First-principles data

crystal  symmetry  system  theory  remark  result  measured
HfTaCN  R3m, no. 160  -  PBEsol  -  volume 11.2 Å³/atom  -
Hf₄SeS₃Te₄  P3m1, no. 156  -  r2SCAN+rVV10  -  calculated band gap 0.00 eV  -
PbFCl-type PbFI  -  two-dimensional crystal, 2-layer  HSE06@PBE  -  calculated band gap 2.82 eV  -
In2GaPAs2  Imm2  -  LDA  doubtful: it includes the strain energy of another functional's geometry  formation energy -0.21 eV/atom  -
alpha-Ta2C  P-3m1  -  r2SCAN+rVV10  -  density of states within about 0.4 eV of the Fermi level 0.230 states/eV per atom  -
lithium tetrachlorogallate  C2/m, no. 12  -  HSE06@PBE  -  calculated smallest direct gap 4.562 eV  -
Hg₂Zr₂P₃Cl₃  C2/m, no. 12  -  PBE+D3(BJ)  -  density 5.756 g/cm³; mean distance to the nearest neighbour 2.572 Å; lattice constant a 17.75 Å; lattice constant b 3.788 Å; lattice constant c 6.765 Å; β of the conventional cell 96.71 °  -
S  P3221  -  PET-OMAD-S+D3(BJ) (machine-learned potential)  -  volume 20.3 Å³/atom  S (Fddd): volume 25.76 Å³/atom (298 K, diffraction)